Simulation summary

DFT-PBE run on Ga3AlN4 (P3m1), +1% (0001) biaxial strain finished: conduction-band effective mass = 0.18 mₑ
DFT-PBEsol run on wurtzite CdTe (P63mc) finished: calculated minimum direct band gap = 0.590 eV [measured: CdTe (P63mc): band gap = 1.47 eV (film, UV-Vis absorption)]
DFT-PBE run on BaSnO2S (P4mm) finished: mean atomic volume = 20.7 Å³ per atom
rVV10 run on WZrSTe3 (P3m1) finished: crystallographic density Dx = 7.269 g/cm³, average nearest-neighbor distance ⟨dNN⟩ = 2.758 Å, a = 3.609 Å, lattice parameter c = 13.97 Å, average distance from the Zr site to its 6 nearest neighbors = 2.907 Å
DFT-PBEsol run on Ag3Au3Sb2 (R3m) finished: mean atomic volume = 19.0 Å³ per atom
DFT-PBE run on YVAl6 (Cmmm), ordered Amm2 structure with 80% unlike-atom pairs finished: near-Fermi-level density of states (DOS, window half-width ≈ 0.4 eV) = 0.394 states/eV per atom
DFT-PBEsol run on InAl3O6 (Cm) finished: shortest center-to-vertex distance in the In coordination polyhedron = 2.017 Å, longest center-to-vertex distance in the In coordination polyhedron = 2.079 Å
DFT-PBE run on HfGe3O8 (P2/m) finished: conduction-band effective mass = 0.26 mₑ
GFN1-xTB (tight binding) run on Mo4S7Se (Cm) (remark: doubtful: it relaxed to a cell whose proportions differ from the given one's by over 8%) finished: direction-averaged hole mass mh (harmonic mean) = 1.235 mₑ
DFT-PBE run on Zr2RuN3 (P-3m1) finished: ΔHf = -1.04 eV per atom
rev-vdW-DF2 run on TaMoS2Te2 (P-6m2) finished: mean atomic volume = 21.5 Å³ per atom
AM05 run on antifluorite Mg2Si finished: calculated VBM–CBM gap = 0.32 eV [measured: band gap = 0.77 eV (antifluorite, 0 K)]
PET-MAD-S 1.6 (machine-learned potential) run on Ag3CuIn8 (C222), -3% (001) biaxial strain finished: mean atomic volume = 21.2 Å³ per atom
DFT-PBEsol run on NiZn5O6 (P3m1) finished: mean atomic volume = 11.7 Å³ per atom
DFT-PBEsol run on zinc-blende ZnS (F-43m) finished: crystallographic density Dx = 4.205 g/cm³, average nearest-neighbor distance ⟨dNN⟩ = 2.321 Å, a = 5.359 Å, smallest separation between any zinc atom and another atom = 2.321 Å [measured: density = 4.09 g/cm³ (sphalerite), a = 5.41 Å (cubic, 300 K)]
DFT-PBEsol run on SnC (P6_3mc) finished: crystallographic density Dx = 6.844 g/cm³, average nearest-neighbor distance ⟨dNN⟩ = 2.175 Å, a = 3.552 Å, lattice parameter c = 11.61 Å, average distance from the Sn site to its 4 nearest neighbors = 2.176 Å
B3LYP run on CdZnO2 (Pmc2_1), uniaxial strain ∥ [001]: +3%, transverse dimensions constant finished: calculated VBM–CBM gap = 1.84 eV
DFT-PBEsol run on layered perovskite Sr2MoO4 (I4/mmm), same cell size and shape as Sr2SnO4 finished: magnetization M = 0.18 μB per atom
DFT-PBEsol run on NaCrSe2 (R-3m), +0.75% uniaxial strain along [1-100] finished: magnetization M = 0.75 μB per atom [measured: unstrained NaCrSe2 (R-3m): saturation moment per atom = 0.75 μB (single crystal, in a saturating field, 2 K, SQUID magnetometry)]
DFT-PBEsol run on Sr2ZrTiO6 (Pmm2) finished: mean atomic volume = 12.9 Å³ per atom
DFT-PBEsol run on MgCdZnO3 (Cm) finished: Voigt–Reuss–Hill shear modulus = 32.26 GPa, aggregate Young's modulus Y (VRH) = 88.89 GPa
DFT-PBE run on WSiC2 (P3m1) finished: a = 3.115 Å, lattice parameter c = 11.15 Å, crystallographic density Dx = 8.362 g/cm³, average nearest-neighbor distance ⟨dNN⟩ = 1.947 Å, shortest center-to-vertex distance in the W coordination polyhedron = 2.018 Å, longest center-to-vertex distance in the W coordination polyhedron = 2.120 Å
LAK run on LaYSc2O6 (P-3m1) finished: conduction-band effective mass = 0.95 mₑ
DFT-PBEsol run on YGaAl2N4 (C2/m) finished: direction-averaged hole mass mh (harmonic mean) = 0.445 mₑ, Voigt–Reuss–Hill shear modulus = 123.8 GPa, aggregate Young's modulus Y (VRH) = 309.6 GPa, Hill-averaged Poisson ratio = 0.250, vL (polycrystal) = 8.226 km s⁻¹
DFT-PBEsol run on Pb2SnSe3 (Pmmm), P = 1.5 GPa finished: mean atomic volume = 24.2 Å³ per atom
MACE-MPA-0 (machine-learned potential) run on WRuCo6 (P-6m2) finished: mean atomic volume = 11.6 Å³ per atom
rev-vdW-DF2 run on WO3 (Pm-3m), uniaxially strained by +1% along [001] finished: mean atomic volume = 13.8 Å³ per atom [measured: unstrained WO3 (P21/c): volume = 13.24 Å³/atom (diffraction)]
DFT-PBEsol run on CrFe2 (Fmmm), +0.5% (001) biaxial strain finished: near-Fermi-level density of states (DOS, window half-width ≈ 0.4 eV) = 0.986 states/eV per atom, max. atomic spin moment ms = 1.997 μ_B, strain energy = 0.755 meV atom⁻¹, mean in-plane stress σ∥ (positive = tensile) = 2.244 GPa
SCAN run on RuCoRh (P3m1) finished: magnetization M = 0.70 μB per atom
MACE-MPA-0+D3(BJ) (machine-learned potential) run on ScAl3O6 (Cm) finished: bulk modulus B0 = 184 GPa
PET-OMat-S (machine-learned potential) run on YAlPAs (R3m) finished: lowest ω_opt(Γ) (< 0 if imaginary) = 40.41 cm^-1
DFT-r2SCAN run on YTaAg2Cu8 (R3m) finished: mean atomic volume = 14.0 Å³ per atom